| Crystal | Symmetry | Case | Method | Result | experiment |
|---|---|---|---|---|---|
| Sr2CdP2 | Cmc2_1 | carriers: both | HSE06 with spin-orbit coupling where it matters, averaged at 300 K | ⟨mh*⟩ (HSE06) 0.56 m0 | - |
| Sn4GeSe5 | Pnma | (100) surface | r2SCAN+rVV10 | ionisation energy 4.76 eV | - |
| CsYb2I5 | Cmcm | - | HSE | theoretical bandgap 3.35 eV | - |
| Tb5S7 | C2/m | - | r2SCAN+rVV10, from the Fermi surface | average plasma frequency 2.21 eV | - |
| SrTa2Si4O14 | Cm | - | r²SCAN | crystal density 4.36 g/cm3; signed distance to the hull of all other phases (positive above) 32 meV/atom; atomisation energy per atom 6.73 eV atom⁻¹ | - |
| SrZn2Sb2 | P-3m1 | - | r²SCAN | theoretical bandgap 0.00 eV | band gap 0.27 eV (polycrystal, thermal gap from the Seebeck maximum) |
| CuSe (copper monoselenide) | P-3m1 | - | r²SCAN | ΔEf -0.20 eV atom⁻¹ | CuSe (P63/mmc): formation enthalpy -39.5 kJ/mol (298 K) |
| KNaSrHgSbAs | Pmc2_1 | - | r2SCAN with spin-orbit coupling | valence-band-edge spin splitting calculated with r²SCAN 15 meV; linear-in-k spin-splitting parameter of the valence band edge from r²SCAN 1.05 eV Å; r2SCAN Rashba fraction of the VBM spin texture 74 %; single-axis spin fraction at the valence band edge in r²SCAN 94 %; r2SCAN overall share of valence-band-edge spins along a single axis 91 % | - |